Computed values

[r2SCAN+rVV10] C6H14N8NiO2 (P21/c): average volume per atom = 8.5 Å3/atom [experimental value: volume = 8.97 Å³/atom (100 K, diffraction)]
[AM05] Sc₂FeTl₄Sn₂ (#139): net spin moment = 0.14 μ_B/atom
[DFT (PBEsol)] Zr₂CoNiSb₂ (#115): density of electronic states g(E) within roughly 0.2 eV on either side of the Fermi level = 0.443 states/eV per atom, Hill-averaged shear modulus G_H = 75.89 GPa, Young's modulus (Voigt–Reuss–Hill average) = 193.5 GPa, second-order elastic constant C11 = 239.3 GPa, second-order elastic constant C12 = 109.9 GPa, second-order elastic constant C13 = 80.48 GPa
[DFT (PBEsol)] In₅P₂AsSb₂ (#119): Hill-averaged shear modulus G_H = 24.80 GPa, Young's modulus (Voigt–Reuss–Hill average) = 64.39 GPa, second-order elastic constant C11 = 91.52 GPa, second-order elastic constant C12 = 26.85 GPa, second-order elastic constant C13 = 41.94 GPa, second-order elastic constant C33 = 73.43 GPa
[PET-OMat-S (machine-learned potential)] Ga₂BNAs₂ (#156): second-order elastic constant C44 = 50.61 GPa, Poisson's ratio ν_H in the Hill approximation = 0.257, longitudinal sound velocity v_l (polycrystalline) = 5.567 km/s, polycrystalline transverse sound velocity = 3.183 km/s, θ_D^el = 415.8 K
[PET-OMAD-S (machine-learned potential)] SrCuSn (#194): Hill-averaged shear modulus G_H = 14.38 GPa, Young's modulus (Voigt–Reuss–Hill average) = 38.72 GPa, second-order elastic constant C11 = 76.66 GPa, second-order elastic constant C12 = 60.57 GPa, second-order elastic constant C13 = 25.42 GPa, second-order elastic constant C33 = 42.21 GPa
[PET-MAD-S 1.6+D3(BJ) (machine-learned potential)] In₂S₂Se (#166): K_0 = 42 GPa
[SevenNet-l3i5 (machine-learned potential)] CoNi₃Si₈ (#65), (010) in-plane biaxial strain of +2.25%: strain energy = 4.158 meV atom⁻¹, mean in-plane stress σ_∥ (positive = tensile) = 2.338 GPa
[r2SCAN meta-GGA] HfCr₂AlC₂ (#194): second-order elastic constant C13 = 71.45 GPa, second-order elastic constant C33 = 277.6 GPa, second-order elastic constant C44 = 100.1 GPa, highest spin moment of any atom = 1.986 μ_B, Poisson's ratio ν_H in the Hill approximation = 0.215, longitudinal sound velocity v_l (polycrystalline) = 6.322 km/s
[HSE06 hybrid DFT] B8 BeSe, pressure: 8 GPa: volume change = -6.967 %
[rVV10] NbPt₃S₃Se₅ (#156), uniaxially strained by +2.25% along [0001], zero transverse strain: density of electronic states g(E) within roughly 0.4 eV on either side of the Fermi level = 0.346 states/eV per atom, strain energy = 1.126 meV atom⁻¹, uniaxial stress (+ tensile, − compressive) = 0.717 GPa
[DFT (PBEsol)] LiBrF₆ (#166): ρ = 2.751 g cm⁻³, mean nearest-neighbor separation = 2.018 Å, unit-cell edge length a = 5.312 Å
[r2SCAN meta-GGA] Ga₂GeTe (#43), I4̄2d ordering: unit-cell edge length a = 8.433 Å, cell parameter along the b axis = 8.436 Å, c lattice constant = 11.93 Å, ρ = 5.315 g cm⁻³, mean nearest-neighbor separation = 2.516 Å
[r2SCAN meta-GGA] Li7Cu (Cmmm), +4.5% shear strain between [010] and [100]: density of electronic states g(E) within roughly 0.2 eV on either side of the Fermi level = 0.347 states/eV per atom, strain energy = 0.971 meV atom⁻¹, τ = 0.438 GPa
[PET-OMAD-S (machine-learned potential)] Ti₂Ru₅ (#166): average volume per atom = 14.0 Å3/atom
[rVV10] Bi₄Te₂S (#166): second-order elastic constant C44 = 24.16 GPa, Poisson's ratio ν_H in the Hill approximation = 0.275
[r2SCAN meta-GGA] Zr₃O (#182), pressure: 10 GPa: average volume per atom = 16.9 Å3/atom [experimental value: Zr3O (R-3c) at ambient pressure: volume = 17.83 Å³/atom (diffraction)]
[M06-SX] Ag₂VPO₆ (#12): calculated minimum vertical band gap = 4.043 eV
[r2SCAN meta-GGA] Ag₂CeN₂ (#164), (0001) in-plane biaxial strain of -1.2%: unit-cell edge length a = 3.587 Å, c lattice constant = 6.743 Å, ρ = 8.485 g cm⁻³, mean nearest-neighbor separation = 2.399 Å, shortest N–X distance (X in the first shell) = 2.383 Å, longest center-to-vertex distance in the N coordination polyhedron = 2.423 Å
[vdW-DF-cx] Cu2ZnGeTe4 (I-42m): ΔH_f = -0.01 eV/atom
[PET-OMat-S (machine-learned potential)] Ga₆AlPSb₆ (#44), (001) in-plane biaxial strain of -1%: average volume per atom = 28.2 Å3/atom
[TM] Hf3SSe3Te2 (P3m1): calculated bandgap = 0.00 eV
[MACE-MPA-0 (machine-learned potential)] Na2CdSnSe4 (I-4) (remark: doubtful: it relaxed to a cell whose proportions differ from the given one's by over 8%): K_0 = 27 GPa
[PET-OMat-S (machine-learned potential)] AgZnTe2 (I-42d), +1.5% uniaxial strain along [110]: strain energy = 0.601 meV atom⁻¹, uniaxial stress (+ tensile, − compressive) = 0.469 GPa
[r2SCAN meta-GGA] Sc₂Ni₃ (#64): density of electronic states g(E) within roughly 0.2 eV on either side of the Fermi level = 0.677 states/eV per atom, Hill-averaged shear modulus G_H = 36.02 GPa, Young's modulus (Voigt–Reuss–Hill average) = 98.89 GPa, Poisson's ratio ν_H in the Hill approximation = 0.373, longitudinal sound velocity v_l (polycrystalline) = 5.478 km/s, polycrystalline transverse sound velocity = 2.468 km/s
[PET-OMat-S (machine-learned potential)] HfMoWN3 (Imm2), at 2.5 GPa: average volume per atom = 11.2 Å3/atom
[TM] In₄Ga₂N₃As₃ (#156) (remark: doubtful: it includes the strain energy of another functional's geometry): ΔH_f = 0.10 eV/atom
[PET-OMat-S (machine-learned potential)] Ce₂MoO₆ (#121): lowest optical phonon frequency at Γ (imaginary shown as negative) = 62.24 cm^-1
[DFT (PBEsol)] K₂Ti₄O₉ (#12), uniaxial [010] strain of -2.4%: strain energy = 4.293 meV atom⁻¹, uniaxial stress (+ tensile, − compressive) = -4.306 GPa
[r2SCAN meta-GGA] Ta4N5 (I4/m), -4.5% uniaxial strain along [100], other dimensions held (remark: doubtful): strain energy = 48.72 meV atom⁻¹
[r2SCAN meta-GGA] Au7Cu2In2 (Immm), +3% biaxial strain in the (001) plane: longest center-to-vertex distance in the In coordination polyhedron = 3.137 Å, out-of-plane strain ε_⊥ for the (001) orientation = -3.995 %
[DFT (PBEsol)] Zr₄Te₅S (#12): average volume per atom = 25.3 Å3/atom